| Compound | Symmetry | System | Method | Remark | Result | observed |
|---|---|---|---|---|---|---|
| rhombohedral Co₂VSi₃ | R3m, no. 160 | uniaxial [0001] strain of +1% | DFT (PBEsol) | - | D(E) averaged from about 0.2 eV below to about 0.2 eV above E_F 0.425 states/eV per atom; energy difference ΔE with respect to the unstrained lattice 0.967 meV/atom; uniaxial stress (tension positive) 2.640 GPa | - |
| tetragonal Mn₂MgB₂ | I4/mmm, no. 139 | - | DFT-LDA | - | theoretical VBM–CBM gap 0.00 eV | - |
| MgPtGa | I4mm | - | SCAN+rVV10 | - | D(E) averaged from about 0.2 eV below to about 0.2 eV above E_F 0.262 states/eV per atom; Fermi velocity averaged over the Fermi surface 8.752 10⁵ m/s | - |
| stannite CdCu₂GeTe₄ | - | applied [110]–[001] shear of +3% | N12 | - | theoretical VBM–CBM gap 0.00 eV | - |
| La5As4Bi | I4/mmm | - | HSE06 hybrid DFT | doubtful: it includes the strain energy of another functional's geometry | E_form -1.70 eV per atom | - |
| NaRhF6 | R-3 | +1% biaxial strain in the (0001) plane | r2SCAN meta-GGA | - | cell parameter along the c axis 14.55 Å; mean nearest-neighbour distance 1.922 Å; shortest Na–X distance (X in the first shell) 2.268 Å; distance from sodium to the furthest atom in its first coordination sphere 2.268 Å; relative change in the (0001) interplanar spacing -0.760 % | unstrained NaRhF6 (R-3): a = 5.24, c = 14.62 Å (powder XRD) |
| monoclinic Fe₂Sr₂CP₂ | C2/m, no. 12 | - | optB88-vdW | doubtful: it includes the strain energy of another functional's geometry | E_form -0.73 eV per atom | - |
| monoclinic CoMnC₂ | Pm, no. 6 | - | optPBE-vdW | - | theoretical VBM–CBM gap 0.00 eV | - |
| C18H14O2Te2 | P-1 | - | r2SCAN+D3(BJ) | - | theoretical VBM–CBM gap 0.89 eV | - |
| orthorhombic BiIn₄Ag₂SbTe₄ | C222, no. 21 | - | HSE06 hybrid DFT | - | cell volume per atom 35.0 Å³/atom | - |
| orthorhombic MgCd₃S₂Te₂ | Pmm2, no. 25 | biaxially strained by -0.8% in the (100) plane | r2SCAN meta-GGA | - | a-axis lattice constant 4.366 Å; b lattice parameter 4.451 Å; cell parameter along the c axis 12.00 Å; density 4.849 g/cm³; mean nearest-neighbour distance 2.629 Å; shortest Mg–X distance (X in the first shell) 2.484 Å | - |
| monoclinic SnGeSSe₃ | P2₁/m, no. 11 | +4.5% biaxial strain parallel to (100), zero out-of-plane strain | HSE06+D3 | - | mean nearest-neighbour distance 2.572 Å; shortest Ge–X distance (X in the first shell) 2.456 Å; distance from germanium to the furthest atom in its first coordination sphere 2.616 Å | - |
| Rb2InH5 | P4/mmm | - | HSE06 hybrid DFT | - | theoretical smallest direct gap 2.659 eV; directionally averaged hole effective mass (harmonic mean) 0.795 m₀ | - |
| orthorhombic PbCu₂SeTe₂ | Cmc2₁, no. 36 | - | SevenNet-0 (machine-learned potential) | - | arithmetic mean of the Voigt and Reuss shear moduli 3.21 GPa; modulus of elasticity (Hill average) 9.39 GPa; Hill-averaged Poisson ratio 0.461; speed of sound (longitudinal, polycrystalline) 2.650 km s⁻¹; polycrystalline transverse sound velocity 0.710 km s⁻¹; Θ_D (elastic) 78.48 K | - |
| tetragonal PdIr₄V₅ | P4/mmm, no. 123 | - | PET-MAD-S 1.6 (machine-learned potential) | without LO-TO splitting | top zone-centre optical mode 256 1/cm | - |
| Y3CuSe6 | P-1 | - | DFT (PBEsol) | - | lowest optical phonon frequency at Γ (imaginary shown as negative) -25.14 1/cm | - |